First-principles data

- PtRu7 in #187: WC density of states within about 0.2 eV of the Fermi level 0.856 states/eV per atom
- AuPS2 in #6, biaxial ε∥ = +2%, (100) plane: PET-MAD-S 1.6+D3(BJ) (machine-learned potential) (remark: without LO-TO splitting) highest zone-center phonon 552 cm-1
- ZnZr5 in #123: DFT (PBEsol) volume 20.9 Å³/atom
- O4SiZn2 in #121: GAM electron effective mass 0.37 m_e
- CrB-type SiY in #63: DFT (PBEsol) resistivity at 300 K 22.8 μΩ cm [experiment: resistivity = 51 μΩ cm (293 K)]
- AgIn2Zn in #99: DFT (PBEsol) resistivity times mean free path, ρλ (along c) 10.56 10⁻¹⁶ Ω m²
- RuTa2Ti in #71: PET-MAD-S 1.6 (machine-learned potential) formation energy -0.34 eV/atom
- K2AcLaTe4 in P2/m: r2SCAN+D3(BJ) formation energy -1.77 eV/atom
- BaSSeSn in #25: DFT (r2SCAN) formation energy -1.40 eV/atom
- Au3FrS2 in #164: PET-MAD-S 1.6 (machine-learned potential) bulk modulus 11 GPa
- anatase-type SnO2 in I41/amd: DFT (LDA) calculated smallest direct gap 1.933 eV [experiment: SnO2 (P42/mnm): optical gap = 3.63 eV (powder, diffuse reflectance)]
- BaRhAs2 in R-3m: optB88-vdW calculated band gap 0.00 eV
- RhCu2 in P-3m1: vdW-DF-C09 (remark: without LO-TO splitting) highest zone-center phonon 256 cm-1
- La2PdZnAs2O2 in P-4m2, +1.6% uniaxial strain along [100]: PBEsol+DMFT largest lasting moment of a d shell in the paramagnet 0.058 μB, largest instantaneous moment of a d shell 0.769 μB, mass enhancement of the quasiparticles 1.024
- In3NAs2 in I-4m2: hybrid DFT (HSE06) calculated band gap 0.00 eV
- BC4CuN4 in #215, biaxial ε∥ = -2.4%, (001) plane: DFT (LDA) mean electronic relative permittivity 3.197, long-wavelength refractive index (mean over directions) 1.788, birefringence (extraordinary less ordinary index) 0.048
- C5GeSi5Sn in #156, biaxial ε∥ = +1.6%, (0001) plane: DFT (r2SCAN) density of states within about 0.4 eV of the Fermi level 0.093 states/eV per atom, mean in-plane stress, positive in tension 5.380 GPa
- GaHf2N in #166: DFT (PBEsol) resistivity at 300 K 23.2 μΩ cm
- In5Mg3Pd4 in #215: DFT (PBEsol) bulk modulus 82 GPa
- Ca2SnS3 in Immm: PET-OMAD-S (machine-learned potential) formation energy -1.62 eV/atom
- wurtzite InP: vdW-DF-cx volume 26.1 Å³/atom [experiment: InP (F-43m): volume = 25.41 Å³/atom (diffraction)]
- Ga5NP3As in R3m: DFT (PBEsol) formation energy -0.26 eV/atom
- Ruddlesden-Popper Ba2ZrO4 in I4/mmm: SOGGA lowest optical phonon at the zone centre (negative if imaginary) 78.21 cm⁻¹, mean electronic relative permittivity 4.610, long-wavelength refractive index (mean over directions) 2.147, birefringence (extraordinary less ordinary index) 0.038
- ordered CsBa0.25Sr0.75Bi in #121: DFT (PBEsol) bulk modulus 14 GPa
- Ba2GeI6 in #166: rVV10 elastic constant C13 10.89 GPa, elastic constant C33 20.45 GPa, elastic constant C44 6.96 GPa, Poisson's ratio (Hill average) 0.311
- Sc3SnO in Pm-3m: vdW-DF3-opt2 (remark: without LO-TO splitting) highest zone-center phonon 450 cm-1
- BaN2Si in #122: PBEsol+U calculated band gap 2.19 eV [experiment: BaN2Si (Cmce): band gap = 4.1 eV (powder, diffuse reflectance)]
- AuK5O2Se in #123: hybrid DFT (HSE06) volume 28.6 Å³/atom
- BaGa3Mg in #22: DFT (PBEsol) volume 23.0 Å³/atom
- AgInSb in #129: hybrid DFT (HSE06) (remark: doubtful: it includes the strain energy of another functional's geometry) formation energy 0.06 eV/atom
- Al5Cu in #12: DFT (r2SCAN) density of states within about 0.2 eV of the Fermi level 0.356 states/eV per atom, shear modulus (Hill average) 44.49 GPa, Young's modulus (Hill average) 116.4 GPa, Poisson's ratio (Hill average) 0.309, longitudinal speed of sound in a polycrystal 6.651 km/s, transverse speed of sound in a polycrystal 3.498 km/s
- AgAsCa2 in #225: DFT (PBEsol) formation energy -0.73 eV/atom